DFT results

Task: estimate the hybrid DFT (HSE06) result for a neutral sulfur-on-molybdenum antisite (S_Mo) (site 1 of 2) in Mo2Ta2S3Se5 in P3m1 (cell size N_atoms = 36).
Answer: DOS near EF (about ±0.4 eV) 0.389 states/eV per atom

Task: estimate the HSE03 result for MgCu9Sn2 in C2/m.
Answer: DOS near EF (about ±0.4 eV) 0.277 states/eV per atom

Q: What does hybrid DFT (HSE06) give for a (100) slab of MoAl2O6 in P42/mnm (d_slab = 9.0 Å)?
A: The mean nearest-neighbour distance is 1.812 Å, the film thickness measured between the outermost atomic centers is 8.712 Å and the shortest interatomic distance is 1.733 Å.

Q: What does DFT (r2SCAN) give for SnRh6W in P4/mmm?
A: The DOS near EF (about ±0.4 eV) is 0.634 states/eV per atom.

Task: estimate the DFT (r2SCAN) result for a (001) slab of NiPd in C2/m (d_slab = 8.6 Å).
Answer: E_vac − EF 4.70 eV

Task: estimate the PET-OMat-S (machine-learned potential) result for orthorhombic CrB.
Answer: atomic volume 8.3 Å³ per atom
Measurements on it find a volume of 8.50 Å³/atom (diffraction).

Task: estimate the DFT (r2SCAN) result for a (110) slab of InCuAgY in F-43m (d_slab = 9.5 Å).
Answer: E_vac − EF 3.77 eV

Task: estimate the hybrid DFT (HSE06) result for the (11-20) surface of Nb4SnC2S in P-6m2 (6.5 Å film).
Answer: computed Eg 0.00 eV

Q: What does DD-RSH-CAM give for a neutral Fr vacancy in FrNa2P in Pmmn (32-atom cell)?
A: The net spin magnetization integrated over the cell is 1 μB and the largest on-site spin moment is 0.091 μB.

Q: What does DFT (r2SCAN) give for rhenium replacing silicon (Re_Si) in SiC2N4 in Pn-3m (substituted fraction x = 1/8)?
A: The net spin magnetization integrated over the cell is 1 μB and the largest on-site spin moment is 0.363 μB.

Task: estimate the hybrid DFT (HSE06) result for a (100) slab of Ga5P3As2 in Imm2 (d_slab = 7.8 Å).
Answer: computed lowest direct bandgap 1.843 eV
Measurements on GaP0.6As0.4 (alloy, F-43m) find a smallest direct gap of 2.16 eV (polycrystal, 1e+17 carriers per cm³, 300 K, electroreflectance).

Task: estimate the hybrid DFT (HSE06) result for Ca5SrSe6 in C2/m.
Answer: length of lattice vector a 7.349 Å, unit-cell edge length b 12.73 Å, c 7.347 Å, mass density 3.905 g/cm³, mean nearest-neighbour distance 2.960 Å and interaxial angle β in the conventional cell 109.5 degrees

Q: What does mBEEF give for a (100) slab of YHOSe in P21/m (d_slab = 20.6 Å)?
A: The VBM depth below vacuum is 5.64 eV.

Q: What does optPBE-vdW give for a neutral missing silicon atom (V_Si) in orthorhombic NiSi in Pnma (cell size N_atoms = 32)?
A: The DOS near EF (about ±0.4 eV) is 0.292 states/eV per atom.

Q: What does DFT-PBEsol give for the (10-10) surface of Sc4PdCu2Ga in R-3m (5.3 Å film)?
A: The DOS near EF (about ±0.2 eV) is 0.927 states/eV per atom.

Task: estimate the sX-LDA result for Cr2LiIO6 in R3.
Answer: largest on-site spin moment 3.081 μB

Q: What does r²SCAN+SOC give for SnRu in Pm-3m?
A: The atomic volume is 16.5 Å³ per atom.

Task: estimate the MS1 result for silver replacing copper (Ag_Cu) in CuNO3 in R-3c (substituted fraction x = 1/8).
Answer: optical absorption threshold at 10 per micron 0.941 eV, power reflection coefficient at 589 nm 44.60 %, index of refraction at 589 nm 1.452, k (589 nm) 2.115, index of refraction at 193 nm 1.459 and k (193 nm) 0.760

Task: estimate the DFT-PBEsol result for a sheet of YI3.
Answer: length of lattice vector a 4.115 Å, unit-cell edge length b 9.725 Å and thickness t measured between outermost atomic centres 4.691 Å

Task: estimate the DFT-PBEsol result for a (010) slab of VTiO4 in Imm2 (d_slab = 7.5 Å).
Answer: E_vac − EF 4.58 eV

Task: estimate the r²SCAN+rVV10 result for a (001) slab of FeNaGe2O6 in C2/c (d_slab = 5.3 Å) (remark: not the ground state).
Answer: magnetic moment per atom 0.50 μB/atom

Q: What does r²SCAN+D3(BJ)-ATM give for a neutral missing zirconium atom (V_Zr) in Ru7Zr4Ge6 in Im-3m (cell size N_atoms = 34)?
A: The DOS near EF (about ±0.4 eV) is 0.628 states/eV per atom.

Task: estimate the DFT (r2SCAN) result for HP2-SiS2 in P21/c (remark: doubtful: it includes the strain energy of another functional's geometry).
Answer: formation energy from the elements -0.76 eV atom⁻¹
As measured, SiS2 (Ibam) has a formation enthalpy of -250 kJ/mol (298 K, thermochemical tables).

Task: estimate the TM result for gold replacing platinum (Au_Pt) (site 2 of 2) in Al8CuPt3 in C2/m (substituted fraction x = 1/9) (remark: doubtful: it includes the strain energy of another functional's geometry).
Answer: ΔE_sub 1.25 eV

Task: estimate the Stillinger-Weber (force field) result for a (010) slab of Cd5SSe2Te2 in Cm (d_slab = 8.8 Å).
Answer: surface energy per unit area 0.69 J m⁻²

Task: estimate the DFT-PBEsol result for a (110) slab of rocksalt NdN (d_slab = 5.3 Å).
Answer: DOS near EF (about ±0.2 eV) 2.397 states/eV per atom, spin polarization P close to the Fermi level 99.92 % and largest on-site spin moment 3.116 μB

Q: What does DFT (r2SCAN) give for a neutral missing selenium atom (V_Se) in a sheet of InSbSeTe2 (cell size N_atoms = 35) (remark: doubtful)?
A: The VBM depth below vacuum is 5.27 eV.

Q: What does r²SCAN+rVV10 give for CdCrO6I in P312 (remark: not the ground state)?
A: The largest on-site spin moment is 2.516 μB.

Task: estimate the PET-OMat-S (machine-learned potential) result for a neutral silver-on-palladium antisite (Ag_Pd) (next to 2 Ag and 10 Pd) in AgPd7 in Fm-3m (in the palladium-rich limit, using a cell of 32 atoms).
Answer: ΔEf 0.00 eV

Q: What does hybrid DFT (HSE06) give for bismuth replacing tellurium (Bi_Te) (next to 1 Au and 2 Ga) in Ga5AuTe8 in P-42m (3.12% Bi-doped) (remark: doubtful)?
A: The computed widest DOS gap near the Fermi level EF is 0.308 eV and the computed E_LUMO − E_HOMO is 0.000 eV.

Task: estimate the r²SCAN+SOC result for Ta2VHf2C5 in Cm.
Answer: DOS near EF (about ±0.4 eV) 0.308 states/eV per atom

Q: What does HISS give for Cd substituting for Ti in MnTiVSe4 in P1 (1 in 4)?
A: The computed widest DOS gap near the Fermi level EF is 1.668 eV, the computed E_LUMO − E_HOMO is 1.668 eV, the net spin magnetization integrated over the cell is 0.000 μB and the largest on-site spin moment is 4.652 μB.